DFT results

Within PET-MAD-S 1.6 (machine-learned potential), RbZn2Br5 in C2, monoclinic (remark: without LO-TO splitting) is found to have a highest Γ-point phonon frequency of 257 cm-1.
Cr3B4 in Immm, orthorhombic (at 12 GPa) was studied in rSCAN, where its DOS within ~0.2 eV of E_F equals 0.574 states/eV per atom.
Within PET-OMat-S (machine-learned potential), CoNi5Ir in I4mm, tetragonal is found to have a bulk modulus B of 212 GPa.
YFeNi4 in F-43m, cubic was studied in DFT (PBEsol), where its DOS within ~0.2 eV of E_F equals 1.168 states/eV per atom, its spin polarization near the Fermi level equals -73.50 % and its maximum spin magnetic moment on a single atom equals 3.004 μ_B.
cesium copper tribromide in I4/mmm, tetragonal (uniaxially strained by +1.6% along [001]) was studied in DFT (r2SCAN), where its calculated band gap equals 0.2 eV. In experiments on unstrained CsCuBr3 (orthorhombic, face-sharing octahedral dimers, C2221), the band gap is 1.8 eV (powder, 300 K, diffuse reflectance UV-Vis).
Ba3Nb2SnO9 in P-3m1, trigonal was studied in DFT (PBEsol), where its DOS within ~0.4 eV of E_F equals 0.282 states/eV per atom.
Zr6CN4O in C2 was studied in DFT (r2SCAN), where its a-axis length equals 5.642 Å, its lattice constant b equals 9.792 Å, its c equals 5.650 Å, its D_calc equals 7.120 g/cm3, its average nearest-neighbour interatomic distance equals 2.253 Å and its conventional unit cell angle β equals 109.4 degrees.
Ti2Cu2WRu3 in P4mm, tetragonal (cell parameters taken from Ta2Ti2WRu3) was studied in DFT (PBEsol), where its bulk modulus B equals 102 GPa.
Within SCAN, Ba2ZrSnO6 in P4/mmm is found to have a Debye temperature (elastic) of 538.3 K.
ScMo2B6 in P6/mmm, hexagonal was studied in hybrid DFT (HSE06), where its calculated band gap equals 0.0 eV.
Within sX-LDA, Ca3Mg6BiSb2As3 in P31m, trigonal is found to have a calculated band gap of 1.1 eV.
BeSiSb2 in Pmm2, orthorhombic was studied in TM, where its ΔE vs. I-42d order equals 5.798 meV per atom.